ScAgSe2 in P-3m1, +1.5% biaxial strain in the (10-10) plane by PBEsol => calculated band gap 0.3 eV
silver fluoride (AgF2) in Cmce, +0.5% (010) biaxial strain by r²SCAN+D3(BJ) => calculated band gap 0.0 eV [lab value: unstrained AgF2 (alpha-AgF2, Pbca): band gap = 2.2 eV (ceramic, spectroscopic ellipsometry)]
C17H15NO4 in P1, under 3 GPa pressure by DD-RSH-CAM => calculated band gap 4.6 eV
CsSnI3 in Cmcm by evGW@r²SCAN => calculated band gap 3.1 eV